{"compound": "orthorhombic Pt4In3Tl", "space_group": "Fmmm, orthorhombic", "method": "r²SCAN", "density of states within about 0.2 eV of the Fermi energy [states/eV per atom]": 0.371}
{"compound": "tetragonal TaCo4Ti5", "space_group": "P4/mmm, tetragonal", "method": "SevenNet-0 (machine-learned potential)", "remark": "doubtful: it relaxed to a cell whose proportions differ from the given one's by over 8%; without LO-TO splitting", "highest-frequency Γ mode without LO–TO splitting [1/cm]": 221}
{"compound": "orthorhombic PdGe2", "space_group": "Cmce, orthorhombic", "system": "+1.5% uniaxial strain along [001]", "method": "CHGNet 0.3.0 (machine-learned potential)", "volume [Å³ per atom]": 17.7}
{"compound": "orthorhombic C5H12Cl2N2Pd", "space_group": "P212121, orthorhombic", "method": "r2SCAN+rVV10", "remark": "doubtful", "harmonic mean of the directional hole effective masses [m_e]": 4.758}
{"compound": "hexagonal SrHOCl", "space_group": "P63mc, hexagonal", "system": "+2.25% biaxial strain in the (11-20) plane", "method": "PBEsol", "remark": "doubtful", "harmonic mean of the directional hole effective masses [m_e]": 1.774}
{"compound": "rhombohedral CsICl6", "space_group": "R-3, rhombohedral", "system": "-4.5% biaxial strain in the (0001) plane", "method": "WC", "median ħω of optical transitions [eV]": 4.745}
{"compound": "orthorhombic CdSr2RhO5", "space_group": "Immm, orthorhombic", "method": "PBEsol+DMFT", "maximum long-time d-shell magnetic moment in the paramagnetic phase [μB]": 0.277, "instantaneous d-shell moment (maximum over sites) [μB]": 1.359, "quasiparticle mass enhancement factor m*/mb": 1.318}
{"compound": "hexagonal Ti2S", "space_group": "P63/mmc, hexagonal", "system": "on the lattice of Hf2S", "method": "r2SCAN+SOC", "density of states within about 0.2 eV of the Fermi energy [states/eV per atom]": 0.924}
{"compound": "orthorhombic Th4N2Sb2SO", "space_group": "C222, orthorhombic", "method": "HSE06", "calculated minimum vertical band gap [eV]": 0.778, "median ħω of optical transitions [eV]": 3.807}
{"compound": "trigonal V3S4Se2", "space_group": "P3m1, trigonal", "method": "HSE06+D3(BJ)", "formation energy from the elements [eV per atom]": -1.02}
{"compound": "perovskite-type Mn4C", "space_group": "Pm-3m", "system": "+2.4% uniaxial strain along [001]", "method": "LDA", "remark": "doubtful: the run may have ended in a false, metastable or unconverged electronic or spin state", "net magnetic moment μ [μB per atom]": 0.04}
{"compound": "monoclinic C4H11NO2", "space_group": "P21/c, monoclinic", "system": "at 3 GPa", "method": "HSE06+D3(BJ)", "calculated band gap [eV]": 7.20}
{"compound": "trigonal In5GaP5As", "space_group": "P3m1, trigonal", "method": "r2SCANh", "calculated minimum vertical band gap [eV]": 1.069}
{"compound": "cubic ordered W0.5Mo0.5", "space_group": "Fd-3m, cubic", "method": "EAM (force field)", "VRH shear modulus G [GPa]": 138.1, "Young's modulus E in the Hill approximation [GPa]": 357.6, "elastic stiffness constant C11 [GPa]": 485.9, "elastic stiffness constant C12 [GPa]": 193.3, "elastic stiffness constant C44 [GPa]": 132.9, "Poisson's ratio νH in the Hill approximation": 0.295}
{"compound": "cubic Co7Ge", "space_group": "Fm-3m, cubic", "method": "BEEF-vdW", "volume [Å³ per atom]": 11.3}
{"compound": "tetragonal CaMnIrGe2", "space_group": "I-4m2, tetragonal", "method": "HISS", "net magnetic moment μ [μB per atom]": 0.70}
{"compound": "Ruddlesden-Popper strontium orthotitanate", "space_group": "I4/mmm, tetragonal", "system": "+1.5% uniaxial strain along [110]", "measured": "unstrained Sr2TiO4 (I4/mmm): electronic permittivity = 4.5 (powder, infrared reflectivity fit)", "method": "PBEsol", "frequency of the lowest Γ-point optical mode (negative values denote imaginary frequencies) [1/cm]": 99.09, "average electronic part of the relative permittivity": 5.045, "n_avg (long-wavelength limit, mean over directions)": 2.246}
{"compound": "gamma-TiCu", "space_group": "P4/nmm, tetragonal", "measured": "volume = 14.22 Å³/atom (diffraction)", "method": "r²SCAN", "volume [Å³ per atom]": 14.1}
{"compound": "monoclinic Mg2Cd4Se4TeS", "space_group": "Cm, monoclinic", "method": "PET-OMat-S (machine-learned potential)", "B0 [GPa]": 44}
{"compound": "Ti7Mn2", "space_group": "C2/m", "system": "-1.6% biaxial strain in the (001) plane", "method": "PBEsol", "calculated band gap [eV]": 0.00}
{"compound": "Be2Sn2P3As", "space_group": "C2", "method": "HSE06", "calculated minimum vertical band gap [eV]": 1.624, "harmonic mean of the directional hole effective masses [m_e]": 0.241}
{"compound": "Pd3Fe", "space_group": "P63/mmc", "measured": "Pd3Fe (Pm-3m): ordered moment = 2.86 μB (for Fe, ordered alloy, neutron diffraction)", "method": "r2SCAN-L", "density of states within about 0.2 eV of the Fermi energy [states/eV per atom]": 0.575, "electron spin polarization in an energy window around EF [%]": -53.43, "largest atomic spin magnetic moment [μB]": 3.314}
{"compound": "hcp cobalt", "system": "spins up-down-up-down", "measured": "Co (P63/mmc): ordered moment = 1.71 μB (powder, for Co)", "method": "AM05", "density of states within about 0.4 eV of the Fermi energy [states/eV per atom]": 2.596, "largest atomic spin magnetic moment [μB]": 0.000, "total energy relative to the calculation initialised with parallel magnetic moments [meV per Co atom]": 189.4}
{"compound": "monoclinic nitrogen", "space_group": "C2/m, monoclinic", "system": "at 1.5 GPa", "method": "rev-vdW-DF2", "volume [Å³ per atom]": 16.7}